We ran WC on diamond-cubic Ge (space group Fd-3m) (remark: without LO-TO splitting) and found that its highest Γ-point phonon frequency is 286 cm^-1. In the lab, it shows a highest zone-centre phonon of 300.7 cm⁻¹ (diamond, single crystal, 298 K, Raman scattering).
When AgScCs$_2$Cl$_6$ (space group P4/mmm, #123) is calculated with PET-OMat-S (machine-learned potential) (remark: without LO-TO splitting), the highest Γ-point phonon frequency is 291 cm^-1.
When HgSb3 (space group Pm-3m) (on the lattice of HgBi3) is calculated with LDA (remark: without LO-TO splitting), the highest Γ-point phonon frequency is 52 cm^-1.
We ran PBEsol on C15 MgZn2 (space group Fd-3m) (remark: without LO-TO splitting) and found that its highest Γ-point phonon frequency is 279 cm^-1.
We ran PET-MAD-S 1.6 (machine-learned potential) on Pd$_2$SrAsGe (space group I4mm, #107) (remark: without LO-TO splitting) and found that its highest Γ-point phonon frequency is 194 cm^-1.
When β′-AgMg (under uniaxial strain of +3% in the [110] direction, other dimensions fixed) is calculated with PBE (remark: without LO-TO splitting), the highest Γ-point phonon frequency is 196 cm^-1.
When Ca$_2$OsLiO$_6$ (space group Fm$\bar{3}$m, #225) is calculated with PBE (remark: without LO-TO splitting), the highest Γ-point phonon frequency is 810 cm^-1.
When alpha-manganese sulfide (space group Fm$\bar{3}$m, #225) is calculated with PBE (remark: not the ground state; without LO-TO splitting), the highest Γ-point phonon frequency is 228 cm^-1. When MnS (Fm-3m) is measured, the highest zone-centre phonon is 185 cm⁻¹ (rock salt, infrared reflectance).
We ran PBE on hexagonal CsMgCl3 (space group P63/mmc) (remark: without LO-TO splitting) and found that its highest Γ-point phonon frequency is 362 cm^-1.
We ran PBEsol on NiCuAl2 (space group P4/mmm) (remark: without LO-TO splitting) and found that its highest Γ-point phonon frequency is 357 cm^-1.
When LaAgKCsCl$_6$ (space group F$\bar{4}$3m, #216) is calculated with PET-OMAD-S (machine-learned potential) (remark: without LO-TO splitting), the highest Γ-point phonon frequency is 293 cm^-1.
We ran MACE-MPA-0 (machine-learned potential) on Al$_2$AsSb (space group R3m, #160) (uniaxial strain ε = -4.5% along [0001]) (remark: without LO-TO splitting) and found that its highest Γ-point phonon frequency is 345 cm^-1.
When BaMgFeH6 (space group F-43m) is calculated with PBEsol (remark: doubtful; without LO-TO splitting), the highest Γ-point phonon frequency is 1702 cm^-1.
We ran PET-OMAD-S (machine-learned potential) on hcp thallium (ε$_{biax}$ = +1% in the (0001) plane) (remark: without LO-TO splitting) and found that its highest Γ-point phonon frequency is 81 cm^-1.
We ran MACE-MPA-0 (machine-learned potential) on Rb2SiBrI5 (space group I4mm) (remark: without LO-TO splitting) and found that its highest Γ-point phonon frequency is 270 cm^-1.
We ran LDA on TaSi (space group P6$_3$/mmc, #194) (remark: without LO-TO splitting) and found that its highest Γ-point phonon frequency is 471 cm^-1.